crystal & space group & system & functional & remark & result & measured \\
\hline
pyrite-type MgF2 & - & - & PET-OMAD-S (machine-learned potential) & - & volume 10.1 Å³ per atom & MgF2 (P42/mnm): volume = 10.88 Å³/atom (diffraction) \\
M'-type TaYO4 & - & nitrogen-for-oxygen substitution (N_O) (4-fold site), N doping level: 12.5% & PBEsol & - & net spin moment of the cell 1 μB; largest spin moment on one atom 0.428 μB & - \\
AlB2N3(100) & I-4m2, #119 & film thickness 6.8 Å & PBEsol+D3 & doubtful: it includes the strain energy of another functional's geometry & surface energy 2.89 J/m² & - \\
cadmium hafnium oxide (CdHfO3) & R3c, #161 & indium-for-hafnium substitution (In_Hf), 1-in-6 replacement & PBEsol & - & lattice constant a 5.529 Å; lattice constant c 14.44 Å; mean distance from the doped site to its 6 nearest neighbours 2.164 Å; change in volume per atom 1.032 % & - \\
scandium yttrium nitride (Sc2YN3) & P-3m1, #164 & (10-10)-oriented surface, film thickness 5.6 Å & SevenNet-0 (machine-learned potential) & - & surface energy 2.49 J/m² & - \\
SnPb2S2Se(11-20) & P3m1, #156 & film thickness 6.4 Å & r2SCAN & - & electron affinity 3.84 eV & - \\
AuNiPdSn & P3m1 & (11-20) surface, 8.0 Å film & WC & - & calculated band gap 0.00 eV & - \\
molybdenum carbide (Mo6C5) & C2/m, #12 & (110)-oriented surface, film thickness 13.2 Å & PBEsol & - & work function 4.04 eV & - \\
GaAlSc2Mg2O8 & Pm, #6 & - & HSE06 & - & calculated band gap 5.45 eV & - \\
hafnium tantalum carbide (Hf2Ta3C5) & I4/mmm, #139 & - & PBE & - & volume 11.7 Å³ per atom & - \\
TaSiC2 & P6_3mc, #186 & - & SevenNet-l3i5 (machine-learned potential) & - & volume 12.4 Å³ per atom & - \\
intermetallic Pd3Li & Pm-3m, #221 & indium-for-lithium substitution (In_Li), 1-in-8 replacement & revPBE & - & density of states within about 0.4 eV of the Fermi level 0.843 states/eV per atom & - \\
Ga2AlP3 & P63mc & Si substituting for P (next to 3 Al and 1 Ga), 1 in 18 & PBEsol & - & lattice constant a 3.840 Å; lattice constant c 19.11 Å; mean distance from the doped site to its 4 nearest neighbours 2.400 Å; change in volume per atom 0.602 % & - \\
monoclinic CoGe(100) & - & film thickness 17.4 Å & optB86b-vdW & - & density of states within about 0.2 eV of the Fermi level 0.695 states/eV per atom & - \\
cadmium hydride (CdH2) & Fm-3m, #225 & (111)-oriented surface, film thickness 8.8 Å & PBE & - & work function 4.59 eV & - \\
Sc2Sb2Se3Te3 & Pm, #6 & - & PBE & - & mean electron mass 0.45 electron masses & - \\